Computed values

We ran PBEsol on HfZrZnIn [I4/mmm] (at 10 GPa) and found that its N(E) within ~0.2 eV of EF is 0.743 states/eV per atom.
When NbWGe2Si2 [P4mm] is calculated with rev-vdW-DF2, the N(E) within ~0.2 eV of EF is 0.257 states/eV per atom.
We ran optB88-vdW on ZrSi2-type HfGe2 and found that its N(E) within ~0.2 eV of EF is 0.266 states/eV per atom.
We ran HSE06 on W4Rh [I4/m] and found that its N(E) within ~0.2 eV of EF is 0.791 states/eV per atom.
We ran r2SCAN on TiPdIrAu [I-4m2] (on the lattice of TiPdNiAu) and found that its N(E) within ~0.2 eV of EF is 0.448 states/eV per atom, its average band velocity magnitude at EF is 4.665 10⁵ m/s, its unscreened plasma energy averaged over polarisation directions is 4.693 eV, its ħω_p,ab is 4.302 eV, its c-axis unscreened plasma energy is 5.390 eV and its ρ × λ (directional average) is 12.81 10⁻¹⁶ Ω m².
We ran HSE06 on CuAu-type NiPt and found that its N(E) within ~0.2 eV of EF is 0.363 states/eV per atom, its spin polarisation of the electronic states near the Fermi level is -39.48 % and its highest spin moment of any atom is 1.290 μ_B. In experiments on Ni0.5Pt0.5 (alloy, Fm-3m), the ordered moment is 0.28 μB (for Ni, magnetic diffuse neutron scattering).
We ran WC on Zr2AlO [P63/mmc] and found that its N(E) within ~0.2 eV of EF is 0.652 states/eV per atom.
When Pb2Ge3C [Cm] is calculated with rMS-RPBEl, the N(E) within ~0.2 eV of EF is 0.140 states/eV per atom.
We ran PBEsol on HfNb3N4 [Pmmm] (on the lattice of HfZr3N4) and found that its N(E) within ~0.2 eV of EF is 0.511 states/eV per atom.
When Ga3AsSb2 [P3m1] (at 2 GPa) is calculated with PBEsol, the N(E) within ~0.2 eV of EF is 0.036 states/eV per atom.
We ran PBEsol on HfTaNb2C4 [Cmmm] and found that its N(E) within ~0.2 eV of EF is 0.332 states/eV per atom, its G_VRH is 218.1 GPa, its E_VRH is 529.5 GPa, its Voigt-Reuss-Hill Poisson ratio ν_VRH is 0.214, its polycrystalline longitudinal elastic wave velocity vl is 7.404 km/s and its transverse elastic wave velocity in the polycrystal is 4.465 km/s.
When HfFeIrIn [F-43m] is calculated with vdW-DF, the N(E) within ~0.2 eV of EF is 0.317 states/eV per atom and the average band velocity magnitude at EF is 2.188 10⁵ m/s.
We ran r2SCAN+D3(BJ) on MgAg6Al [P-6m2] and found that its N(E) within ~0.2 eV of EF is 0.321 states/eV per atom.
When NbWRuC3 [Amm2] is calculated with LAK, the N(E) within ~0.2 eV of EF is 0.269 states/eV per atom.
We ran HSE06 on LaNiO2 [P4/mmm] (-3% biaxial strain in the (100) plane, other dimensions held) and found that its N(E) within ~0.2 eV of EF is 0.068 states/eV per atom, its spin polarisation of the electronic states near the Fermi level is 67.32 % and its highest spin moment of any atom is 0.984 μ_B.
We ran HSE12s on ZrIrRhIn [I-4m2] and found that its N(E) within ~0.2 eV of EF is 0.207 states/eV per atom and its average band velocity magnitude at EF is 8.912 10⁵ m/s.